When PdLaAs (I41md, tetragonal) is calculated with BEEF-vdW (remark: without LO-TO splitting), the ω_max(Γ) is 218 cm^-1.
We ran GFN1-xTB (tight binding) on ScTi5N6 (C2/m) (remark: without LO-TO splitting) and found that its ω_max(Γ) is 396 cm^-1.
When CoVTa (P4/nbm, tetragonal) is calculated with GGA-PBEsol (remark: without LO-TO splitting), the ω_max(Γ) is 374 cm^-1.
When Al2CoIr2MoTi2 (P-4m2, tetragonal) is calculated with GGA-PBEsol (remark: without LO-TO splitting), the ω_max(Γ) is 360 cm^-1.
We ran r²SCAN on Co6CrV (P-6m2, hexagonal) (remark: without LO-TO splitting) and found that its ω_max(Γ) is 321 cm^-1.
When BiInSr2O2Te3 (Cm, monoclinic) is calculated with SevenNet-l3i5 (machine-learned potential) (remark: without LO-TO splitting), the ω_max(Γ) is 516 cm^-1.
We ran SevenNet-l3i5 (machine-learned potential) on Ca4SnGeSe6 (C2/m) (remark: without LO-TO splitting) and found that its ω_max(Γ) is 202 cm^-1.
We ran HSE12s on Mo5Ta3 (P4/mmm, tetragonal) (remark: without LO-TO splitting) and found that its ω_max(Γ) is 291 cm^-1.
We ran LDA on CClN (R3m, rhombohedral) (remark: without LO-TO splitting) and found that its ω_max(Γ) is 2231 cm^-1. In experiments on CClN (Pmmn), the highest zone-centre phonon is 2210 cm⁻¹ (polycrystal, 78 K, Raman).
We ran EAM (force field) on Ni5Co5Fe2 (C2/m, monoclinic) (remark: without LO-TO splitting) and found that its ω_max(Γ) is 314 cm^-1.
When Li3Pd7 (C2/m, monoclinic) is calculated with PET-OMat-S (machine-learned potential) (remark: without LO-TO splitting), the ω_max(Γ) is 366 cm^-1.
When Ti2RuC (P63/mmc) is calculated with PET-OMat-S (machine-learned potential) (remark: without LO-TO splitting), the ω_max(Γ) is 580 cm^-1.
We ran r²SCAN on BaMn2Al2 (I4/mmm) (remark: without LO-TO splitting) and found that its ω_max(Γ) is 235 cm^-1.
We ran MACE-MPA-0 (machine-learned potential) on BaCsP (P4/nmm, tetragonal) (remark: without LO-TO splitting) and found that its ω_max(Γ) is 213 cm^-1.
We ran GGA-PBEsol on Hf2NbNi4Ge4 (Immm) (remark: without LO-TO splitting) and found that its ω_max(Γ) is 306 cm^-1.
We ran r²SCAN on cubic PbCsCl3 (Pm-3m, cubic) (remark: without LO-TO splitting) and found that its ω_max(Γ) is 128 cm^-1.
When Al3Cu3Co2 (Pmmm, orthorhombic) is calculated with PET-OMat-S (machine-learned potential) (remark: without LO-TO splitting), the ω_max(Γ) is 319 cm^-1.
When Al7NAs6 (R3m, rhombohedral) is calculated with PET-OMat-S (machine-learned potential) (remark: without LO-TO splitting), the ω_max(Γ) is 684 cm^-1.
We ran PET-OMat-S (machine-learned potential) on Pd2Ni4Fe6Mn3 (P-1, triclinic) (remark: without LO-TO splitting) and found that its ω_max(Γ) is 267 cm^-1.
We ran PET-OMat-S (machine-learned potential) on AgNiBa6 (P-31c, trigonal) (remark: without LO-TO splitting) and found that its ω_max(Γ) is 107 cm^-1.
When C10H10I2CdN6O2 (P-1, triclinic) is calculated with rVV10 (remark: without LO-TO splitting), the ω_max(Γ) is 3426 cm^-1.
When Ca3Se2S (Pm, monoclinic) is calculated with PET-OMAD-S (machine-learned potential) (remark: without LO-TO splitting), the ω_max(Γ) is 274 cm^-1.
We ran HSE06 on β-V2Mn2O7 (biaxially strained by -1.6% in the (001) plane) (remark: without LO-TO splitting) and found that its ω_max(Γ) is 935 cm^-1.
When ThBi (R-3m) is calculated with GGA-PBEsol (remark: without LO-TO splitting), the ω_max(Γ) is 135 cm^-1.
We ran PET-MAD-S 1.6+D3(BJ) (machine-learned potential) on C7H9N (C2/c, monoclinic) (pressure: 6 GPa) (remark: without LO-TO splitting) and found that its ω_max(Γ) is 3202 cm^-1.
When Al2Cu2AgIr3 (Pmmm, orthorhombic) is calculated with MACE-MPA-0 (machine-learned potential) (remark: without LO-TO splitting), the ω_max(Γ) is 334 cm^-1.
We ran MACE-MPA-0 (machine-learned potential) on Sc5AsSe4 (Immm, orthorhombic) (remark: without LO-TO splitting) and found that its ω_max(Γ) is 230 cm^-1.
When Zn4HfSc3 (P4/mmm, tetragonal) is calculated with MACE-MPA-0 (machine-learned potential) (remark: without LO-TO splitting), the ω_max(Γ) is 188 cm^-1.
When ZnFe3Ge2 (P6/mmm, hexagonal) is calculated with PET-OMat-S (machine-learned potential) (remark: without LO-TO splitting), the ω_max(Γ) is 303 cm^-1.
We ran PET-OMat-S (machine-learned potential) on Zn4Ag5 (I4/mmm, tetragonal) (remark: without LO-TO splitting) and found that its ω_max(Γ) is 159 cm^-1.
When TaCoSi (R-3m) is calculated with SevenNet-l3i5 (machine-learned potential) (remark: without LO-TO splitting), the ω_max(Γ) is 368 cm^-1.
We ran PET-OMAD-S (machine-learned potential) on Cd3Mg2STe4 (Cm) (remark: without LO-TO splitting) and found that its ω_max(Γ) is 326 cm^-1.